LDA (VWN) run on PbGe₃STeSe₂ (#6) (remark: doubtful: it includes the strain energy of another functional's geometry) finished: PbGe₃SSe₃–PbGe₃STe₃ mixing energy (Pm endmembers as reference) = 2.007 meV atom⁻¹
DFT (PBEsol) run on (112̄0)-oriented NbSiC₂ surface (#186), film thickness 8.0 Å finished: surface energy γ = 1.92 J/m²
DFT-LDA run on tetragonal WSi2 (I4/mmm), (001) surface, 3.9 Å film finished: surface energy γ = 2.72 J/m²
RPBE run on (110)-oriented rock salt ScN surface (#225), film thickness 9.6 Å finished: theoretical band gap = 0.53 eV; vs measured: bulk ScN (rock salt, Fm-3m): band gap 1.2 eV (ARPES)
rev-vdW-DF2 run on D022 TaAl3 (I4/mmm) finished: DOS near EF (about ±0.2 eV) = 0.161 states/eV per atom, average vF = 3.422 10⁵ m/s
DFT (PBEsol) run on Si3C2Ge (I-4m2), (100) surface, 8.1 Å film finished: surface energy γ = 1.35 J/m²
r2SCAN meta-GGA run on (110)-oriented HfSnS₄ surface (#74), film thickness 10.4 Å finished: average nearest-neighbor distance = 2.447 angstrom, z_max − z_min of the slab's atomic positions = 8.588 angstrom, closest atom–atom distance = 2.389 angstrom
PBE+D3(BJ) run on Ti2SeS2Te (P3m1) finished: enthalpy of formation = -1.05 eV per atom
HSE06@PBE run on SnGe3Si4C8 (R3m) finished: theoretical band gap = 2.09 eV
HSE06@PBE run on GaAlN2 (P3m1), (11-20) surface, 4.7 Å film finished: theoretical min. direct gap = 2.823 eV
DFT-LDA run on wurtzite CdTe (P63mc), (10-10) surface, 16.2 Å film (remark: doubtful: it includes the strain energy of another functional's geometry) finished: surface energy γ = 0.30 J/m²
r²SCAN+SOC run on (001)-oriented Hf₂ZrMoPb₂ surface (#71), film thickness 15.1 Å finished: DOS near EF (about ±0.2 eV) = 0.466 states/eV per atom
DFT (PBEsol) run on Li₂Ga₂TaVS₈ (#12) finished: average distance between V and its 6 nearest neighbours = 2.403 angstrom, average distance between Ta and its 6 nearest neighbours = 2.448 angstrom
DFT-LDA run on (110)-oriented TaNb₃ surface (#225), film thickness 11.7 Å finished: electron work function = 4.80 eV
DFT-LDA run on Al₄P₃As (#6) finished: bulk modulus B0 = 85 GPa
DFT (PBE) run on GeSi₂ (#156), neutral Si monovacancy (V_{Si}) (site 5 of 8), Ge-rich environment, 48 atoms per supercell finished: E_f = 2.98 eV